Calculated properties

## Sb (Im-3m)
r2SCAN+D4 results
volume per atom: 26.4 A^3/atom
observed: Sb (R-3m): volume = 30.20 Å³/atom (diffraction)

## Cs2 F6 Pb1 Sn1 (P4/mmm)
SevenNet-0 (machine-learned potential) results
remark: without LO-TO splitting
highest-frequency Γ mode without LO–TO splitting: 334 cm⁻¹

## Al1 Ga2 In1 O6 (Cm)
PBE results
calculated VBM–CBM gap: 2.02 eV

## Hf3 N5 Ti2 (C2/m), (100) biaxial strain, ε = -1.5%
PET-OMAD-S (machine-learned potential) results
strain energy: 7.310 meV per atom
mean in-plane stress (negative in compression): -7.267 GPa

## LaAlO3 (Imma), at 1.5 GPa
PBEsol results
remark: doubtful
harmonic average of the effective mass of holes over crystal directions: 1.528 m0

## C3 Nb1 Ta2 (Immm), [100]–[010] shear strain: +5.4%
WC results
electronic DOS in a window of about ±0.2 eV centered on the Fermi energy: 0.323 states/eV per atom

## Cd1 Se1 Te1 Zn1 (P3m1), (0001) biaxial strain, ε = -1%
Stillinger-Weber (force field) results
remark: without LO-TO splitting
highest-frequency Γ mode without LO–TO splitting: 306 cm⁻¹

## Hf1 N3 Nb1 Zr1 (I4mm), (001) biaxial strain, ε = +1.6%
r²SCAN results
electronic DOS in a window of about ±0.2 eV centered on the Fermi energy: 0.353 states/eV per atom

## SrCaAsI (Pmm2)
PBEsol results
remark: without LO-TO splitting
highest-frequency Γ mode without LO–TO splitting: 240 cm⁻¹

## Br3 Cl3 Cs2 Pb2 (P-4m2)
PET-OMAD-S (machine-learned potential) results
volume per atom: 38.1 A^3/atom

## Cr1 Ta1 Te4 (P-6m2)
r²SCAN results
remark: doubtful: the cells may be in different spin or electronic states, so their differences needn't come from the stated change
magnetic moment: 0.35 μB per atom

## Ge9 Si3 Sn4 (P3m1), +3% [0001] uniaxial strain, lateral dimensions fixed
PET-OMAD-S (machine-learned potential) results
strain energy: 8.017 meV per atom
uniaxial stress (+ tensile, − compressive): 3.344 GPa

## Ge1 Si2 Sn1 (Cm), +0.5% [100] uniaxial strain
LDA results
calculated VBM–CBM gap: 0.00 eV

## Mo1 Se8 W3 (Pm)
PBE+D3(BJ) results
volume per atom: 20.3 A^3/atom

## perovskite-type YRh3B (Pm-3m)
PET-OMat-S (machine-learned potential) results
longitudinal wave speed c_L in a polycrystal: 5.766 km/s
v_t (polycrystal): 3.194 km/s
Debye temperature derived from elastic moduli: 431.5 K

## Au2 Tl1 Y1 (Fm-3m), P = 1 GPa
WC results
electronic DOS in a window of about ±0.2 eV centered on the Fermi energy: 0.444 states/eV per atom
Fermi velocity averaged over the Fermi surface: 8.534 10⁵ m/s